Al2 Co1 Ni1 [#51], +2% biaxial strain in the (010) plane by PET-OMat-S (machine-learned potential) → E_strained − E_unstrained 6.277 meV atom⁻¹, half-trace of the in-plane stress tensor (compression negative) 4.340 GPa
Ag1 Gd1 Se2 [#109], at 1.5 GPa by PBEsol → cell volume per atom 23.0 Å^3/atom
Co8Fe4GaSi3 [Pm-3m] by SevenNet-0 (machine-learned potential) (remark: without LO-TO splitting) → maximum zone-center phonon frequency (no LO-TO splitting) 354 cm⁻¹
Bi1 Sc1 [#198] by PBEsol → electronic density of states near the Fermi level (within about 0.2 eV) 0.746 states/eV per atom, Hill shear modulus 33.30 GPa, E_VRH 85.82 GPa, elastic stiffness constant C11 128.4 GPa, elastic stiffness constant C12 37.34 GPa, elastic stiffness constant C44 26.95 GPa
Fe4 Hf3 V1 [#123] by N12 → net magnetic moment μ 0.11 μ_B/atom
I1 K1 Ni1 O6 [#149], +2.4% uniaxial strain along [0001] by vdW-DF-C09 (remark: doubtful) → m_h* (harmonic average over directions) 4.211 mₑ
Ge2 Pt1 Ti6 [#189] by HSE06 → compression modulus 152 GPa
S3 Se5 W4 [#6], +0.8% biaxial strain in the (001) plane by GFN1-xTB (tight binding) (remark: doubtful: it relaxed to a cell whose proportions differ from the given one's by over 8%) → m_h* (harmonic average over directions) 0.683 mₑ, E_strained − E_unstrained 1.524 meV atom⁻¹, half-trace of the in-plane stress tensor (compression negative) 1.660 GPa
V3WCN2 [Imm2] by r2SCAN → maximum first-shell N–neighbour separation r_max 2.116 Å
Mg1 Nb2 O6 [#162], on the lattice of MgV2O6 by evGW0@PBEsol → computed minimum vertical band gap 5.209 eV; vs lab value: unstrained Mg1 Nb2 O6 (Pbcn): optical gap = 4.2 eV (single crystal, 15 K, optical absorption edge)
Nb1 O4 Sc1 [#88] by PBEsol → cell volume per atom 10.7 Å^3/atom
Pd1 Rh1 [#141], +1% uniaxial strain along [001] by r2SCAN → computed VBM–CBM gap 0.00 eV
Lu1 O3 Sc1 [#160], on the lattice of GaScO3 by r2SCAN → ⟨d_NN⟩ 2.008 Å, mean distance between the lutetium site and the 6 closest atoms 2.176 Å
Al1 Au1 Mg2 Te4 [#121] by r2SCAN → computed minimum vertical band gap 1.662 eV
SnSiGe2 [Amm2] by r2SCAN → cell volume per atom 24.8 Å^3/atom
EuAu3Ga [I4mm] by r2SCAN → E_form -0.61 eV/atom